Computed values

- trigonal ordered ZnS0.5Se0.5 (P3m1), at 1 gigapascals: LDA theoretical band gap 1.68 eV
- tetragonal Ag-Cu-Al compound Ag2Cu2Al3 (I4mm), under biaxial strain of -0.5% in the (001) plane: r2SCAN theoretical band gap 0.00 eV
- MgZnSe2 (Cm), +0.8% biaxial strain in the (100) plane: HSE06@PBE theoretical band gap 2.87 eV
- SiNb2N3 (P-3m1): PBEsol theoretical band gap 0.00 eV
- trigonal ordered GaP0.5As0.5 (P3m1): GW (G0W0@PBE) theoretical band gap 1.56 eV; vs experiment: GaP0.5As0.5 (alloy, F-43m): band gap 2.0 eV (300 K)
- SnGeSeTe, 2D form, uniaxial strain εxx = -1.6%, x ∥ shortest lattice vector: HSE06@PBE theoretical band gap 0.82 eV
- marcasite-type RuP2 (Pnnm): HSE06 theoretical band gap 1.07 eV; vs experiment: optical gap 0.8 eV (298 K)
- trigonal W2SSeTe2 (P3m1), under biaxial strain of +1.5% in the (0001) plane: rev-vdW-DF2 theoretical band gap 0.32 eV
- monoclinic GeSiCSn (Cm), +1.5% biaxial strain in (100), no Poisson relaxation: LDA theoretical band gap 0.00 eV
- orthorhombic BiSbS2I2 (Pmn21), +1.5% [100] uniaxial strain: GW (G0W0@PBE) theoretical band gap 2.19 eV
- orthorhombic SrPbTiSnO6 (Pmm2), +3% biaxial strain in (001), no Poisson relaxation: LDA theoretical band gap 2.43 eV
- IrCu3 (Pmm2): PBEsol theoretical band gap 0.00 eV
- monoclinic niobium titanium oxide (NbTi3O8) (P2/m), under biaxial strain of -1% in the (010) plane: r2SCAN theoretical band gap 0.00 eV
- trigonal zirconium sulfide (ZrS2) (P-3m1), at 3 gigapascals: LDA (remark: doubtful: the gap is so narrow that the bands may be crossed or inverted) theoretical band gap 0.12 eV; vs experiment: ZrS2 (1T octahedral layered, P-3m1) at ambient pressure: band gap 1.68 eV
- tetragonal lead mercury sulfide (PbHgS2) (I4/mcm): PBE0 theoretical band gap 1.06 eV
- triclinic GeSnSi4N8 (P1): PBEsol theoretical band gap 2.74 eV
- 4H-SiC: GW (G0W0@PBEsol) theoretical band gap 3.13 eV; vs experiment: band gap 3.26 eV (4H, below 5 K)
- Tl2InGaSe4 (I-42m), +4.5% uniaxial strain along [001], other dimensions held: PBEsol theoretical band gap 0.74 eV
- monoclinic ordered ZrSi0.5Ge0.5 (C2/m): optB88-vdW theoretical band gap 0.00 eV
- tetragonal yttrium scandium gallium nitride (YSc2Ga2N5) (I4mm), fixed YSc2In2N5 cell: revTPSS theoretical band gap 0.00 eV
- tetragonal strontium ruthenium titanium oxide (Sr2RuTiO6) (P4/mmm), under biaxial strain of +0.8% in the (001) plane: LDA theoretical band gap 0.00 eV
- Hf3Nb5N8 (Fmm2): LDA theoretical band gap 0.00 eV
- orthorhombic CdHgPCl (Pmm2), under biaxial strain of -2.4% in the (010) plane: HSE06@PBE theoretical band gap 1.48 eV
- Ge4S7Se (P3m1), +3% biaxial strain in the (0001) plane, other dimensions held: HSE06 theoretical band gap 0.74 eV